According to optB86b-vdW, intermetallic SrHfAu$_{2}$ in P4/mmm, No. 123 has a theoretical band gap of 0.00 eV.
At the rVV10 level, CeOHI in R-3m, No. 166 shows a theoretical band gap of 0.51 eV.
At the HSE06 level, Y$_{6}$C$_{3}$Se$_{2}$S in C2/m, No. 12 shows a theoretical band gap of 0.40 eV.
At the PBEsol level, La$_{2}$SSeH$_{2}$ in P-3m1, No. 164 shows a theoretical band gap of 1.88 eV.
At the HISS level, calcium magnesium telluride (Ca$_{4}$MgTe$_{5}$) in Immm, No. 71 (+1% (001) biaxial strain) shows a theoretical band gap of 2.76 eV.
At the HISS level, CrTiSi3C5 in P3m1 shows a theoretical band gap of 0.88 eV.
Experiment gives Sc2S3 (Fddd) at ambient pressure a band gap of 2.8 eV. At the r2SCAN level, Sc2S3 in R-3 (at 1.5 GPa) shows a theoretical band gap of 1.75 eV.
At the HSE06 level, AlNaAsH in P6$_{3}$mc, No. 186 (pressure: 6 GPa) shows a theoretical band gap of 2.73 eV.
Measurements on Sr2Sb2O7 (Imma) find a band gap of 3.86 eV. At the TM level, Sr$_{2}$Sb$_{2}$O$_{7}$ in Imma, No. 74 shows a theoretical band gap of 1.74 eV.
At the GW (G0W0 from HSE06) level, CaSbO$_{2}$Cl in P2$_{1}$/m, No. 11 (-2% (001) biaxial strain) shows a theoretical band gap of 5.37 eV.
According to HSE06, Ge$_{2}$PtS$_{6}$ in C2/m, No. 12 has a theoretical band gap of 1.49 eV.
At the HSE06 level, SO2 in Fdd2 shows a theoretical band gap of 5.02 eV.
According to HSE06, Pd2Mg3 in P-3m1 has a theoretical band gap of 0.00 eV.
At the r2SCAN level, Al$_{4}$GaBN$_{6}$ in Cm, No. 8 shows a theoretical band gap of 4.25 eV.
In experiments on unstrained SiO2 (quartz, P3121), the band gap is 9.0 eV (approximate). At the DD-r2SCANH level, coesite (SiO$_{2}$) in C2/c, No. 15 (ε$_{biax}$ = +2.4% in the (100) plane, all other strains zero) shows a theoretical band gap of 9.99 eV.
At the HSE06+D3(BJ) level, WSTe in P-3m1, No. 164 (+1.6% (0001) biaxial strain) shows a theoretical band gap of 0.74 eV.
At the PBE0+SOC level, ordered Cd$_{0.4}$Hg$_{0.6}$Te in R3m, No. 160 shows a theoretical band gap of 0.61 eV.
At the HSE06 level, Si3C in C2/m (+1.5% biaxial strain in the (001) plane, other dimensions held) shows a theoretical band gap of 0.00 eV.
According to HSE06, ordered In$_{0.25}$Al$_{0.25}$Ga$_{0.5}$As in I-4, No. 82 has a theoretical band gap of 1.39 eV.
According to HSE06, magnesium titanium oxide (Mg$_{2}$TiO$_{4}$) in P-3m1, No. 164 (+1.5% [1-100]/[0001] shear strain) has a theoretical band gap of 6.05 eV.
According to HSE06+D3(BJ), SiS$_{2}$ in P4$_{2}$/nmc, No. 137 (with the lattice vectors of GeS$_{2}$) has a theoretical band gap of 2.62 eV.
At the PBEsol level, V2Co2SiGe in P-4m2 shows a theoretical band gap of 0.57 eV.
When unstrained MgSe (zincblende, F-43m) is measured, the band gap is 4.0 eV. At the HSE06 level, NiAs-type MgSe in P6$_{3}$/mmc, No. 194 (-0.75% (0001) biaxial strain) shows a theoretical band gap of 3.32 eV.
According to rSCAN, ZnAg$_{2}$GeTe$_{4}$ in I-42m, No. 121 has a theoretical band gap of 0.00 eV.
Experiment gives unstrained WMgO4 (wolframite, P2/c) a band gap of 4.06 eV (direct, optical absorption). According to HSE06, huanzalaite (WMgO$_{4}$) (ε$_{biax}$ = +2% in the (001) plane, all other strains zero) has a theoretical band gap of 4.92 eV.
In experiments on MgSiN2 (Pna21), the band gap is 5.6 eV (wurtzite-type superstructure, orthorhombic, powder, X-ray absorption and emission spectroscopy). At the HSE06 level, orthorhombic MgSiN$_{2}$ in Pna2$_{1}$, No. 33 shows a theoretical band gap of 5.53 eV.
At the OFR2 level, YPd2As2 in P-3m1 (on the lattice of YCu2As2) shows a theoretical band gap of 0.00 eV.
At the LDA level, InAlZn2 in P4/mmm shows a theoretical band gap of 0.00 eV.
According to evGW0@r2SCAN, ordered Cd$_{0.5}$Hg$_{0.25}$Zn$_{0.25}$S in R3m, No. 160 (+2% axial strain in the [1-100] direction) has a theoretical band gap of 1.51 eV.
Measurements on unstrained BaZrO3 (perovskite, Pm-3m) find a band gap of 5.0 eV (powder, optical spectroscopy). At the HSE06 level, barium zirconium oxide (BaZrO$_{3}$) in I4/mcm, No. 140 (-1.5% (001) biaxial strain) shows a theoretical band gap of 4.89 eV.
At the PBEsol level, Y2IrSi2 in P4/mbm shows a theoretical band gap of 0.00 eV.
At the SCAN0 level, ordered BeSn$_{0.5}$Si$_{0.5}$P$_{2}$ in I-4, No. 82 shows a theoretical band gap of 2.41 eV.